| Compound | Symmetry | System | Method | Remark | Result | expt. |
|---|---|---|---|---|---|---|
| Au₂SeCl₂ | P1̄, #2 | - | TM | doubtful: the gap is so narrow that the bands may be inverted | hole mass (harmonic mean over directions) 0.593 m_e | - |
| CaZn3Ga | I4mm | - | r2SCAN meta-GGA | - | density of states within about 0.4 eV of the Fermi level 0.377 states/eV per atom | - |
| θ-alumina | - | Cr_Al (6-fold site), substituted fraction x = 1/12 | r2SCAN meta-GGA | doubtful: differences from other cells or methods may come from unequal k-meshes, smearings or other settings | largest spin moment on one atom 2.562 μB | - |
| Co₂AlSi | Fm3̄m, #225 | - | PET-OMat-S (machine-learned potential) | - | shear modulus (Hill average) 77.53 GPa; Young's modulus (Hill average) 205.7 GPa; elastic constant C11 256.5 GPa; elastic constant C12 167.7 GPa; elastic constant C44 112.6 GPa; Poisson's ratio (Hill average) 0.326 | - |
| ordered Hf₀.₈Zr₀.₂S₀.₂Se₁.₈ | P3m1, #156 | neutral Zr_Hf (site 4 of 4), 45-atom supercell, referenced to the pure elements | HSE06+D3(BJ) | doubtful: it includes the strain energy of another functional's geometry | formation energy 0.0 eV | - |
| Ga₅N₂PAs₂ | R3m, #160 | (112̄0) facet, film 3.6 angstroms in thickness | WC | - | ionization potential 5.5 eV | - |
| Pd₆BBi₂ | Fm3̄m, #225 | (111) facet, film 19.3 angstroms in thickness | vdW-DF2 | doubtful: it includes the strain energy of another functional's geometry | surface energy 0.5 J/m2 | - |
| RuRh₆Pd | P4/mmm, #123 | neutral Rh_Pd, periodic cell with 32 atoms | v2-sregTM | - | density of states within about 0.4 eV of the Fermi level 1.256 states/eV per atom | - |
| Pt₅Ni₃Si₈ | Pm, #6 | neutral V_Pt (site 1 of 5), 32-atom supercell, referenced to the pure elements | optB88-vdW | doubtful: it includes the strain energy of another functional's geometry | formation energy 1.3 eV | - |
| ZrPdNiSn | F4̄3m, #216 | (110) facet, film 6.8 angstroms in thickness | DFT (PBEsol) | - | work function 4.2 eV | - |
| RuPt₃ | P4/mmm, #123 | (110) facet, film 3.9 angstroms in thickness | HSE06 hybrid DFT | doubtful | density of states within about 0.2 eV of the Fermi level 0.686 states/eV per atom | - |
| ordered AlP₀.₅As₀.₅ | Pca2₁, #29 | (100) facet, film 10.2 angstroms in thickness | DFT-LDA | - | calculated smallest direct gap 1.496 eV | - |
| U2PN2 | P-3m1 | As substituting for P, 1 in 6 | DFT (PBEsol) | - | lattice constant a 3.742 Å; lattice constant c 6.449 Å; mean distance from the doped site to its 6 nearest neighbours 2.853 Å; change in volume per atom 0.801 % | - |
| Hf₃Pb | Pm3̄m, #221 | - | r2SCAN meta-GGA | - | Poisson's ratio (Hill average) 0.306; longitudinal speed of sound in a polycrystal 3.557 km/s; transverse speed of sound in a polycrystal 1.881 km/s; elastic Debye temperature 223.0 K | - |
| Ti2TaMo6 | C2/m | (001) surface, 8.2 Å film | DFT (PBEsol) | - | density of states within about 0.2 eV of the Fermi level 1.037 states/eV per atom | - |
| V2Ru2Ga | Cmcm | - | PET-MAD-S 1.6 (machine-learned potential) | - | volume 13 Å³/atom | - |
| ordered Cd₀.₂₅Zn₀.₇₅S | R3m, #160 | - | DFT (PBEsol) | - | calculated band gap 1.5 eV | Cd0.25Zn0.75S (alloy, P63mc): band gap 3.2 eV (film, optical absorption) |
| zinc blende cadmium selenide | F4̄3m, #216 | - | GLLB-SC | - | hole mass (harmonic mean over directions) 0.236 m_e | CdSe (P63mc): hole mass 0.6 m_e |
| ScRu₂Ga₂ | P4/mbm, #127 | Sn_Ga, substituted fraction x = 1/12 | r²SCAN+D3(BJ)-ATM | - | density of states within about 0.4 eV of the Fermi level 0.399 states/eV per atom | - |
| TiPtCo₂ | P2₁/m, #11 | - | PET-OMat-S (machine-learned potential) | - | volume 13 Å³/atom | - |
| Au₃In₅Sb | Imm2, #44 | - | DFT (PBEsol) | - | volume 24 Å³/atom | - |
| SrNi₂Ga₂ | - | (101)-oriented film, ca. 12 Å thick, in the ordered crystal's own setting, outermost Ga sites occupied by Si | HSE06 hybrid DFT | - | density of states within about 0.2 eV of the Fermi level 0.302 states/eV per atom | - |
| BaAg₈Te₆ | R3̄, #148 | neutral V_Ag (7-fold site), 30-atom supercell, referenced to the pure elements | PET-OMat-S (machine-learned potential) | - | formation energy 0.4 eV | - |
| α-silver gallium oxide | R3̄m, #166 | Pd_Ga, substituted fraction x = 1/7 | DFT (PBEsol) | - | net spin moment of the cell 0.925 μB; largest spin moment on one atom 0.460 μB | - |